r2SCAN gives Lu4O5S (C2/c) an optical dielectric constant calculated with r2SCAN of 4.57.
r2SCAN gives Sc<sub>4</sub>Rh<sub>7</sub>Si<sub>6</sub> (Im-3m, cubic) a volume per atom of 15.1 Å^3/atom.
r2SCAN gives BaCo<sub>4</sub>Se<sub>4</sub> (I4/m, tetragonal) an E<sub>form</sub> of -0.55 eV per atom.
r²SCAN+rVV10 predicts that Cs3HgBr5 (I4/mcm) has a volume per atom of 39.0 Å^3/atom. Experimentally, Cs3HgBr5 (Pnma) has a volume of 40.47 Å³/atom (diffraction).
r2SCAN gives TiMn<sub>6</sub>Ge<sub>6</sub> (Cmm2, orthorhombic) a maximum local moment m<sub>max</sub> of 3.92 μB, a net magnetization of 0.95 T, a Fermi-level spin polarization magnitude of 23 % and a lowest energy among non-FM spin configurations, referenced to FM of 21 meV per magnetic atom.
r²SCAN+U+rVV10 gives WI3 (P63/mcm) an interchain binding energy of 147 meV/Å.
HSE06 gives Na6Si2O7 (C2) a computed direct band gap of 4.59 eV.
r2SCAN gives GaAlO3 (R-3) a computed direct band gap of 5.13 eV. Experiment gives GaAlO3 (alloy, R-3c) a band gap of 6.45 eV (film, XPS energy-loss onset).
PBEsol gives LiSmSn<sub>2</sub> (Cmcm, orthorhombic) a Hubbard-I f-to-conduction-band excitation energy of 6.3 eV.
r2SCAN gives LaScIrO6 (C2/m) an E<sub>form</sub> of -2.44 eV per atom.
r²SCAN+U gives CsFeSiO<sub>4</sub> (P31c, trigonal) a magnetic moment per atom of 0.00 μB/atom.
r²SCAN+U gives PbMn2OF4 (Imm2) a D<sub>calc</sub> of 5.88 g/cm3 and a decomposition energy (negative if stable) of 67 meV/atom.
r2SCAN gives BeMoO4 (P3121) a D<sub>calc</sub> of 3.27 g/cm3, a decomposition energy (negative if stable) of 4 meV/atom and an atomization energy per atom of 5.83 eV per atom.
r2SCAN gives CaAu7Si2 (Cmmm) a D<sub>calc</sub> of 13.45 g/cm3, a decomposition energy (negative if stable) of 0 meV/atom, an atomization energy per atom of 3.83 eV per atom and a DOS at E<sub>F</sub> of 0.24 per eV per atom.
r²SCANh predicts that BaCaSn (Pnma, orthorhombic) has a r2SCANh band gap of 0.84 eV.
QSGW with the vertex gives yttrium oxyfluoride (YOF) (I-4m2, tetragonal) a quasiparticle band gap from QSGW including vertex corrections of 6.96 eV and a minimum direct band gap from QSGW with vertex corrections of 7.34 eV. Experiment gives YOF (R-3m) a band gap of 7.2 eV (powder).
HSE06 predicts that manganese sesquioxide (Mn<sub>2</sub>O<sub>3</sub>) (C2/c, monoclinic) has a computed direct band gap of 2.44 eV and a D<sub>calc</sub> of 5.04 g/cm3. As measured, Mn2O3 (bixbyite, Tl2O3 type, Ia-3) has a density of 5.032 g/cm³ (298 K, X-ray density). As measured, Mn2O3 (ζ, perovskite, P-1) has a band gap of 0.45 eV (direct).
PBE gives lithium hexafluorosilicate (Li<sub>2</sub>SiF<sub>6</sub>) (P2<sub>1</sub>2<sub>1</sub>2, orthorhombic) an E<sub>form</sub> of -3.11 eV per atom. When Li2SiF6 (P321) is measured, the formation enthalpy is -2880 kJ/mol (298.15 K).
r2SCAN predicts that D019 La<sub>3</sub>Al has an E<sub>form</sub> of -0.26 eV per atom.
r²SCAN+rVV10 gives KLuTe<sub>2</sub> (R-3m, rhombohedral) an E<sub>form</sub> of -1.57 eV per atom.
PBE predicts that LiSmOSe (P4/nmm, tetragonal) (remark: 4f moments left out) has a magnetic moment per atom of 0.00 μB/atom.
an optimally tuned hybrid (PBE-based) gives lead pyrosulfate (PbS<sub>2</sub>O<sub>7</sub>) (P-1, triclinic) a tuned fraction of short-range exact exchange of 34.3 % and a Wannier spread Ω of the orbital used for tuning of 1.09 Å².
r2SCAN gives paramontroseite vanadium dioxide a maximum local moment m<sub>max</sub> of 0.85 μB, a net magnetization of 0.37 T, a Fermi-level spin polarization magnitude of 100 % and a lowest energy among non-FM spin configurations, referenced to FM of 14 meV per magnetic atom.
r2SCAN predicts that Cs<sub>3</sub>Sr<sub>2</sub>Cl<sub>7</sub> (I4/mmm, tetragonal) has an E<sub>form</sub> of -2.55 eV per atom.
r²SCAN+rVV10 gives K<sub>4</sub>PdP<sub>2</sub>Br<sub>2</sub> (Ima2, orthorhombic) a D<sub>calc</sub> of 2.91 g/cm3 and an atomization energy per atom of 3.20 eV per atom.
r2SCAN gives Ba<sub>2</sub>SrCl<sub>6</sub> (Immm, orthorhombic) a magnetic moment per atom of 0.00 μB/atom.
PBE gives Rb2LiAlSb2 (Ibam) a volume per atom of 33.1 Å^3/atom.
r2SCAN predicts that Sc4(SO3)(SO4)5 (P1) has a computed band-gap energy of 4.40 eV.
r2SCAN gives ordered Li<sub>2</sub>Cd<sub>3</sub>Se<sub>2.5</sub>S<sub>1.5</sub> (P-4m2, tetragonal) a D<sub>calc</sub> of 4.58 g/cm3, a decomposition energy (negative if stable) of 25 meV/atom and an atomization energy per atom of 2.89 eV per atom.
HSE06 predicts that 3R-Lu<sub>2</sub>CCl<sub>2</sub> has a computed direct band gap of 1.85 eV.
r²SCAN+D4 predicts that NSe2Br3 (Fmm2) has a D<sub>calc</sub> of 3.86 g/cm3 and a decomposition energy (negative if stable) of 281 meV/atom.
r²SCAN+rVV10 gives Na2CuAlP2 (P-4m2) a D<sub>calc</sub> of 3.13 g/cm3 and an atomization energy per atom of 3.43 eV per atom.